Computed values

r2SCAN+D3(BJ) predicts that a sheet of Hf2SnS4Se2 in Cm (2 layers) has a calculated lowest direct band-gap energy E_dir of 1.618 eV.
HISS gives the (001) facet of alpha-AgVO3 in C2/c, #15 (thickness t = 10.6 Å) a calculated lowest direct band-gap energy E_dir of 3.936 eV.
r2SCAN+SOC gives the (100) surface of Cu2GeSTe2 in Imm2 (6.2 Å film) (remark: doubtful: the gap is so narrow that the bands may be crossed or inverted) a calculated lowest direct band-gap energy E_dir of 0.043 eV.
HSE06 gives the (11-20) surface of SrZn2P2 in P-3m1 (4.0 Å film) a calculated lowest direct band-gap energy E_dir of 2.190 eV. As measured, bulk SrZn2P2 (P-3m1) has a smallest direct gap of 1.89 eV (powder, diffuse reflectance).